When Cs4Sn3PbSb4 (space group P3m1) (-2.4% biaxial strain in the (10-10) plane) is calculated with r²SCAN (remark: without LO-TO splitting), the highest zone-center phonon is 162 cm⁻¹.
We ran optB88-vdW on CaSSeSn (space group Pmm2, no. 25) (remark: doubtful) and found that its volume is 26.0 Å³ per atom.
When NbO5V (space group Pmn21, no. 31) (ε_biax = +2.4% in the (001) plane, all other strains zero) is calculated with vdW-DF3-opt1, the calculated band gap is 1.71 eV.
We ran PBEsol on BaSeBr (space group Immm) (-4.5% uniaxial strain along [010]) and found that its static dielectric constant is 7.6.
In the lab, Co4GaY (alloy, P6/mmm) shows a saturation moment per atom of 0.7167 μB (4 K, magnetisation to 9 T). We ran mBEEF on Co4GaY (space group F-43m, no. 216) and found that its magnetic moment is 0.78 μB per atom.
When As2Ga3Sb (space group I-4m2, no. 119) is calculated with HSE06, the volume is 24.9 Å³ per atom.
When CsLi2Sb (space group R-3m) is calculated with LDA, the lowest optical phonon at the zone centre (negative if imaginary) is 39.41 cm⁻¹.
We ran PBEsol on Mg2PbHgTe4 (space group P3m1) and found that its formation energy is -0.46 eV per atom.
We ran SCAN+rVV10 on BiIn2SbTe6 (space group Pm, no. 6) and found that its formation energy is -0.20 eV per atom.
We ran PBEsol on Br2ILa (space group Cmcm, no. 63) and found that its volume is 32.5 Å³ per atom.
We ran HSE12 on GaMn2Re (space group Fm-3m, no. 225) (remark: doubtful: the cells may be in different spin or electronic states, so their differences needn't come from the stated change) and found that its density of states within about 0.2 eV of the Fermi level is 0.186 states/eV per atom and its mean Fermi velocity is 3.199 10⁵ m/s.
We ran rVV10 on ordered CdSnS1.5Te0.5 (space group Amm2, no. 38) (remark: without LO-TO splitting) and found that its highest zone-center phonon is 226 cm⁻¹.